DFT results

compound & symmetry & system & method & remark & result & measured \\
\hline
trigonal ZrReS3Te & P3m1 & (0001) biaxial strain, ε = +1.2% & PBE+D3(BJ) & - & theoretical energy gap 0.00 eV & - \\
rhombohedral InGaPSb & R3m & external pressure of 3 GPa & r²SCAN & - & bulk modulus B0 74 GPa & - \\
CdSnO2 & - & sheet & HSE06@PBE & - & ionization energy 5.34 eV & - \\
orthorhombic W3MoGeSi7 & Amm2 & - & PET-OMat-S (machine-learned potential) & - & formation energy -0.31 eV per atom & - \\
GeSb2Te4 & - & sheet, uniaxial ε = +2% along the shortest lattice translation & PBEsol+SOC & - & ionization energy 4.98 eV & - \\
rhombohedral NiCu2Al & R-3m & - & EAM (force field) & - & C44 20.33 GPa; ν_VRH 0.344; longitudinal sound velocity vl (polycrystalline) 4.045 km s⁻¹; transverse elastic wave velocity in the polycrystal 1.974 km s⁻¹; Debye temperature from elastic constants 282.5 K & - \\
trigonal CuAlTe2 & P3m1 & (0001) biaxial strain, ε = -0.5% & PET-MAD-S 1.6+D3(BJ) (machine-learned potential) & - & min. optical phonon freq. at Γ (imag. as negative) 41.53 cm⁻¹ & - \\
tetragonal Al2GaAs3 & I-4m2 & - & SevenNet-l3i5 (machine-learned potential) & without LO-TO splitting & highest-frequency Γ mode without LO–TO splitting 365 cm⁻¹ & - \\
rhombohedral TaVC2 & R-3m & - & PBEsol & - & atomic volume 9.9 A^3/atom & - \\
tetragonal CaPbHf2O6 & P4/mmm & - & SevenNet-0 (machine-learned potential) & - & min. optical phonon freq. at Γ (imag. as negative) -140.6 cm⁻¹ & - \\
orthorhombic PtNi5Si3 & Amm2 & (001)-plane biaxial strain: +2.4%, cell clamped out of plane & PBE & - & mean density of states in a window of roughly ±0.2 eV centred on EF 0.280 states/eV per atom & - \\
NiSi2 & Fm-3m & at 4.5 GPa & r²SCAN & - & min. optical phonon freq. at Γ (imag. as negative) 335.3 cm⁻¹ & - \\
TiCoGa5 & P4/mmm & +1% uniaxial strain along [001] & rev-vdW-DF2 & - & atomic volume 15.4 A^3/atom & - \\
CdZnSeTe & R3m & +2.4% biaxial strain in the (10-10) plane, other dimensions held & LDA & - & min. optical phonon freq. at Γ (imag. as negative) 39.70 cm⁻¹ & - \\
PbO & - & sheet & PBE & without LO-TO splitting & highest-frequency Γ mode without LO–TO splitting 454 cm⁻¹ & - \\
orthorhombic MgCd2ZnS4 & Pmmm & external pressure of 6 GPa & PBE & - & atomic volume 17.9 A^3/atom & - \\
InNaO & P4/mmm & +1.2% biaxial strain in the (001) plane & PBEsol & - & atomic volume 16.9 A^3/atom & - \\
InGa6As2Sb5 & R3m & - & PBEsol & - & atomic volume 27.7 A^3/atom & - \\
orthorhombic HfSn3O8 & Fmm2 & external pressure of 3 GPa & PBE & - & theoretical energy gap 2.59 eV & - \\
monoclinic TiNbN2 & C2/m & under uniaxial strain of +1.6% in the [100] direction, other dimensions fixed & PET-OMAD-S (machine-learned potential) & - & E(ε) − E(0) 3.230 meV/atom; uniaxial stress σ (positive in tension) 6.443 GPa & - \\
WVC2 & P3m1 & - & PBEsol & - & mass density 9.072 g cm⁻³; average nearest-neighbor distance 1.955 Å; a 3.210 Å; lattice parameter c 15.93 Å; average distance from the V site to its 4 nearest neighbors 1.935 Å & - \\
monoclinic Li2VCrO4 & C2/m & +1.5% uniaxial deformation along [001] & PET-OMat-S (machine-learned potential) & - & atomic volume 9.4 A^3/atom & - \\
trigonal InGaSb2 & P3m1 & (0001) biaxial strain, ε = -1% & PBEsol & without LO-TO splitting & highest-frequency Γ mode without LO–TO splitting 211 cm⁻¹ & - \\
rock-salt CaTe & Fm-3m & - & r2SCANh+D4+SOC & - & theoretical energy gap 2.22 eV & optical gap 4.1 eV \\